Calculated properties

HSE06@PBE run on SnSiO₄(010) slab (space group Pc, monoclinic), 5.3 Å film finished: theoretical energy band gap = 4.53 eV
PBEsol+D3 run on GaSe (gallium selenide), silicon on the gallium site (Si_Ga) in a sheet, 1 in 18 (remark: doubtful) finished: E_vac − EF = 3.67 eV
PET-MAD-S 1.6+D3(BJ) (machine-learned potential) run on KYF₂I₂ (space group R3m, rhombohedral), two-dimensional crystal, 2 layers finished: cleaving energy = 0.65 J m-2
PBE run on GaIn₅N₆ (space group P3m1, trigonal), neutral indium self-interstitial (Inᵢ), 36-atom cell, from the pure elements finished: formation energy E_f = 4.08 eV
revPBE run on ScAgO₂ (space group P6₃/mmc, hexagonal), magnesium on the silver site (Mg_Ag), 12.5% Mg (remark: doubtful: a missing or small moment may come from starting with too little spin, or none) finished: total spin magnetic moment of the cell = 0.000 μB, highest spin magnetic moment among all atomic sites = 0.000 μB
r²SCAN run on MoWP₂Br₂, two-dimensional crystal (remark: doubtful) finished: valence band maximum below the vacuum level = 3.43 eV
PBEsol run on GaAl₃As₂SbP (space group Pm, monoclinic), neutral aluminum-site vacancy (V_Al) (next to 3 As and 1 Sb), 32-atom cell, from the pure elements finished: formation energy E_f = 2.51 eV
HSE06 run on Na₂LiGaAs₂ (space group Cmce, orthorhombic), silicon on the arsenic site (Si_As) (site 1 of 2), 1 in 8 finished: theoretical largest Eg near the Fermi energy = 0.710 eV, theoretical HOMO-LUMO energy gap ΔEHL = 0.382 eV, total spin magnetic moment of the cell = 1 μB, highest spin magnetic moment among all atomic sites = 0.166 μB
PBE+D3(BJ) run on Al₄SeS₃ (space group P3m1, trigonal) finished: theoretical largest Eg near the Fermi energy = 1.295 eV, theoretical HOMO-LUMO energy gap ΔEHL = 1.295 eV
LAK run on CsSbO₂(001) slab (space group C2/c, monoclinic), 4.7 Å film finished: valence band maximum below the vacuum level = 4.56 eV
optB88-vdW run on Rh₂As (space group Fm3̄m, cubic), neutral rhodium self-interstitial (Rhᵢ), 24-atom cell finished: density of states N(E) averaged over approximately EF ± 0.4 eV = 0.410 states/eV per atom
r²SCAN run on rock-salt lithium chloride(110) slab, 9.0 Å film finished: γ_surf = 0.41 J m-2
rev-vdW-DF2 run on Ga2TeS (space group R3m) finished: mean atomic volume = 26.2 A^3/atom
r²SCAN run on TaNbAsP(010) slab (space group Imm2, orthorhombic), 6.8 Å film (remark: doubtful: it includes the strain energy of another functional's geometry) finished: γ_surf = 2.55 J m-2
PBEsol run on Rb₂SnF₆ (rubidium hexafluorostannate) (space group P3̄m1, trigonal), (101̄0) facet, 10.7 Å film (remark: doubtful: it includes the strain energy of another functional's geometry) finished: γ_surf = 0.23 J m-2
SevenNet-l3i5 (machine-learned potential) run on Nb₆AsP₅(010) slab (space group Imm2, orthorhombic), 5.0 Å film finished: γ_surf = 2.45 J m-2
PBEsol run on ζ-Nb₄C₃, neutral carbon-site vacancy (V_C) (site 2 of 2), 28-atom cell finished: average outward displacement of the defect's nearest neighbors = 0.037 Å, maximum atomic displacement in the host lattice = 0.049 Å
PBE run on D019 Mg₃Cd(0001) slab, 10.1 Å film (remark: doubtful) finished: γ_surf = 0.49 J m-2
PBEsol+D3(BJ) run on SnO₂ (tin dioxide) (space group I4/m, tetragonal), (100) facet, 16.0 Å film (remark: doubtful: it includes the strain energy of another functional's geometry) finished: γ_surf = 1.04 J m-2
LDA run on GeSi₃C₃Sn (space group P3m1, trigonal), aluminum on the silicon site (Al_Si) (next to 3 C), 1 in 12 (remark: doubtful) finished: density of states N(E) averaged over approximately EF ± 0.4 eV = 0.105 states/eV per atom
PBE run on Ga₅P₄Sb (space group Imm2, orthorhombic) finished: electron effective mass m* = 0.07 m_0
r²SCAN+SOC run on TiMo (space group Cmmm), (010) surface, 11.7 Å film finished: density of states N(E) averaged over approximately EF ± 0.2 eV = 1.109 states/eV per atom
PBE run on CuAl (space group P6̄m2, hexagonal), lead on the copper site (Pb_Cu), 1 in 18 finished: density of states N(E) averaged over approximately EF ± 0.4 eV = 0.336 states/eV per atom
PBEsol run on PbCdTe₂(112̄0) slab (space group R3̄m, rhombohedral), 6.6 Å film finished: valence band maximum below the vacuum level = 4.61 eV
PBE run on ZnHgSTe (space group R3m), (11-20) surface, 8.6 Å film finished: theoretical energy band gap = 1.04 eV
PBEsol run on hP12-WB2 (space group P63/mmc) finished: density of states N(E) averaged over approximately EF ± 0.4 eV = 0.271 states/eV per atom
PET-OMAD-S (machine-learned potential) run on alpha-tin finished: mean atomic volume = 34.8 A^3/atom; vs expt.: volume 34.19 Å³/atom (diffraction)
r²SCAN run on HfS₃ (hafnium trisulfide), two-dimensional crystal finished: electron affinity = 4.73 eV
PBEsol run on CoCu (space group P-6m2) finished: lattice parameter a = 2.457 Å, lattice parameter c = 4.169 Å, volumetric mass density = 9.330 g cm⁻³, average nearest-neighbor distance ⟨dNN⟩ = 2.457 Å, shortest nearest-neighbor distance = 2.457 Å
PBE run on EuAgAs (space group P63/mmc), Sn substituting for As, 25% Sn finished: total spin magnetic moment of the cell = 27.46 μB, highest spin magnetic moment among all atomic sites = 6.562 μB
r²SCAN run on BaSrCeSnO₆ (space group Pmmm, orthorhombic) (remark: doubtful: the cell and its end members may not have kept one structure) finished: mixing enthalpy with respect to P4/mmm Ba₂CeSnO₆ and P4/mmm Sr₂CeSnO₆ = 1.093 meV per atom
PBE run on CuPt-ordered InGaP₂ finished: theoretical largest Eg near the Fermi energy = 0.531 eV, theoretical HOMO-LUMO energy gap ΔEHL = 0.531 eV; vs expt.: band gap 1.85 eV (CuPt-ordered, 298 K, ordered alloy, smallest gap observed)